First-principles data

With r²SCAN, we obtain for monoclinic AgPdCsAs₂ (space group P2₁/m, no. 11) an average volume per atom of 30.5 Å³ per atom.

With r²SCAN, we obtain for tetragonal IrRhMnGe (space group P4/nmm, no. 129) an average volume per atom of 13.9 Å³ per atom.

Calculations on orthorhombic Li₁₁Si₂B₃ (space group Cmmm, no. 65) with GGA-PBE yield an average volume per atom of 14.6 Å³ per atom.

With GGA-PBE, we obtain for monoclinic Mo₂NbRbTe₃ (space group P2₁/m, no. 11) an average volume per atom of 30.1 Å³ per atom.

In experiments on Mo2S3 (P21/m), the volume is 16.48 Å³/atom (diffraction). With r²SCAN, we obtain for monoclinic Mo₂S₃ (space group P2₁/m, no. 11) an average volume per atom of 16.7 Å³ per atom.

Measurements on CrKF3 (I4/mcm) find a volume of 14.69 Å³/atom (diffraction). With r2SCAN+U, we obtain for tetragonal CrKF₃ an average volume per atom of 14.7 Å³ per atom.

With GGA-PBE, we obtain for rhombohedral VCO₃ (space group R3̄c, no. 167) an average volume per atom of 9.9 Å³ per atom.

With r2SCAN+rVV10, we obtain for CsK2Cu2Cl7 (space group Ccce) an average volume per atom of 25.5 Å³ per atom.

With r²SCAN, we obtain for CaCoSi (space group P4/nmm) (no spin) an average volume per atom of 19.1 Å³ per atom.

With GGA-PBE, we obtain for tetragonal GaTa₅B₂ (space group I4/mcm, no. 140) an average volume per atom of 14.5 Å³ per atom.

With r²SCAN, we obtain for Be4ReN5 (space group I-4) an average volume per atom of 8.7 Å³ per atom.

With r²SCAN, we obtain for Li2TlCuCl4 (space group I-42m) an average volume per atom of 23.1 Å³ per atom.

Measurements on MoCs2Cl6 (Fm-3m) find a volume of 29.58 Å³/atom (293 K, diffraction). Calculations on tetragonal MoCs₂Cl₆ (space group I4/mmm, no. 139) with r2SCAN+rVV10 yield an average volume per atom of 29.3 Å³ per atom.

With r²SCAN, we obtain for orthorhombic AlTl₂RbF₆ (space group Immm, no. 71) an average volume per atom of 18.0 Å³ per atom.

With r2SCAN+rVV10, we obtain for monoclinic La₂ICl₂ (space group C2/m, no. 12) an average volume per atom of 33.2 Å³ per atom.

Calculations on Cs2CuHg2O4 (space group C2/c) with r2SCAN+rVV10 yield an average volume per atom of 20.7 Å³ per atom.

Calculations on BaHfBr6 (space group P-1) with r2SCAN+rVV10 yield an average volume per atom of 33.0 Å³ per atom.

As measured, RuBaO3 (R-3m) has a volume of 13.78 Å³/atom (diffraction). Calculations on cubic RuBaO₃ with r2SCAN+rVV10 yield an average volume per atom of 12.8 Å³ per atom.

With r²SCAN, we obtain for tetragonal Re₂EuSi₂ (space group I4/mmm, no. 139) an average volume per atom of 17.6 Å³ per atom.

With r2SCAN+U, we obtain for trigonal FeNa₂TeO₆ (space group P3̄1c, no. 163) an average volume per atom of 11.8 Å³ per atom.

Calculations on tetragonal GdSrH₄ (space group P4/mmm, no. 123) with r²SCAN yield an average volume per atom of 14.2 Å³ per atom.

Calculations on hexagonal ReHfSi (space group P6̄2m, no. 189) with r²SCAN yield an average volume per atom of 15.7 Å³ per atom.

Calculations on tetragonal Ca₉Na (space group P4/mmm, no. 123) with r²SCAN yield an average volume per atom of 42.6 Å³ per atom.

With HSE, we obtain for orthorhombic TaMg₂N₃ (space group Cmc2₁, no. 36) an average volume per atom of 13.2 Å³ per atom.

With r2SCAN+rVV10, we obtain for rhombohedral CdHg₂Te₃ (space group R3m, no. 160) an average volume per atom of 34.7 Å³ per atom.

With r²SCAN, we obtain for SrTc2As2 (space group I4/mmm) an average volume per atom of 20.6 Å³ per atom.

Calculations on triclinic TaHf₂TlO₈ (space group P1, no. 1) with r²SCAN yield an average volume per atom of 11.8 Å³ per atom.

Calculations on orthorhombic VNiO₃ (space group Cmcm, no. 63) with r²SCAN yield an average volume per atom of 13.5 Å³ per atom.

With r²SCAN, we obtain for tetragonal Be₂Pt₂La (space group I4/mmm, no. 139) an average volume per atom of 16.8 Å³ per atom.

Calculations on cubic PdMgTe (space group F4̄3m, no. 216) with GGA-PBE yield an average volume per atom of 22.0 Å³ per atom.

In the lab, RuTi (Pm-3m) shows a volume of 14.42 Å³/atom (diffraction). With r²SCAN, we obtain for B2 RuTi an average volume per atom of 14.5 Å³ per atom.

With GGA-PBE, we obtain for orthorhombic Pd₂O₃ (space group Cmmm, no. 65) an average volume per atom of 11.7 Å³ per atom.